HSE06 + SOC predicts that holes in Sr3Ga3N5 (P-1) has a max. power factor/τ (T = 300 K) of 8.9 ×10¹⁰ W/(m K² s), a max. power factor/τ (T = 600 K) of 17 ×10¹⁰ W/(m K² s) and a max. power factor/τ (T = 900 K) of 21 ×10¹⁰ W/(m K² s). r²SCAN predicts that ZnInAlS4 (I-4) (remark: signs depend on the cell's orientation) has a piezo constant e14 of 0.22 C m⁻², a piezo constant e15 of 0.06 C m⁻², a piezo constant e31 of 0.03 C m⁻² and a piezo constant e36 of 0.23 C m⁻². r²SCAN + SOC gives triclinic SrSi$_7$P$_{10}$ (P1) (remark: The undoped crystal's own electrons and holes change the coefficient by 10 μV/K or more up to 10¹⁹ per cm³ at 900 K, and the second set's often at heavier doping and lower temperature too. Those values hang on the gap, and on giving electrons and holes the same relaxation time. r2SCAN usually makes a gap too narrow. HSE06 gives these bands a gap of 1.36 eV) an intrinsic carrier conc. (T = 600 K) of 6.8e+15 per cm³ and an intrinsic carrier conc. (T = 900 K) of 3.7e+17 per cm³. r²SCAN gives MgSiO$_3$ post-perovskite (Cmcm) a temperature coefficient of the band gap at 300 K of -1.05 meV/K, a band gap ZPR of -928 meV, a vibrational correction to the energy gap at 300 K including zero-point motion of -1078 meV, a ΔE$_g$ (0 K → 300 K) of -150 meV and a ⟨ε$_∞$⟩ of 3.20. When MgSiO3 (Pbca) is measured, the electronic permittivity is 2.69 (along b, 60 K, polarised infrared reflectance). r²SCAN predicts that L10 TiGa (P4/mmm) has a lattice vibrational free energy at 50 K of 36 meV/atom, a lattice vibrational free energy at 100 K of 34 meV/atom, a lattice vibrational free energy at 200 K of 19 meV/atom, a lattice vibrational free energy at 298 K of -6 meV/atom, a lattice vibrational free energy at 600 K of -126 meV/atom and a lattice vibrational free energy at 1000 K of -343 meV/atom. r²SCAN+U+rVV10 predicts that CrOBr (Pmmn) (remark: without LO-TO splitting) has a highest phonon wavenumber at q = 0 (without LO–TO splitting) of 622 cm⁻¹. r²SCAN predicts that matlockite-type BaClF (P4/nmm) (600 K) has a lattice thermal conductivity of 1.4 W/m·K, a lattice thermal conductivity κ$_l$ in the absence of isotopic disorder of 1.4 W/m·K, a lattice thermal conductivity of a polycrystal with 100 nm grains of 1.2 W/m·K, a lattice contribution to the thermal diffusivity of 0.82 mm²/s, a C$_V$/V of 1.74 MJ/(m³ K) and a C$_v$-weighted anharmonic phonon linewidth as % of frequency of 6.2. r²SCAN gives the XPS Al 2p signal of hexagonal Zr$_3$Al$_3$C$_5$ (P6$_3$/mmc) (reference: aluminium, in space group 225) a core-level binding energy referenced to the Fermi level of 72.94 eV, a shift in binding energy of 0.24 eV, a core-level shift in the initial-state approximation of -0.68 eV and a screening contribution to ΔE$_B$ of 0.93 eV.